zinc-blende boron phosphide, under biaxial strain of -3% in the (111) plane; GGA-PBEsol; minimum optical phonon frequency ω_min at the Γ point (imaginary modes negative): 834.8 cm^-1; mean κ_lat (T = 300 K): 656.9 W m-1 K-1; κ_L perpendicular to c at room temperature: 675.5 W m-1 K-1; lattice contribution to the c-axis thermal conductivity at room temperature: 619.7 W m-1 K-1; mean κ_lat of the monoisotopic crystal at room temperature: 764.2 W m-1 K-1 [measured: unstrained BP (F-43m): thermal conductivity = 350 W/(m K) (300 K); unstrained BP (zincblende, F-43m): thermal conductivity = 460 W/(m K)]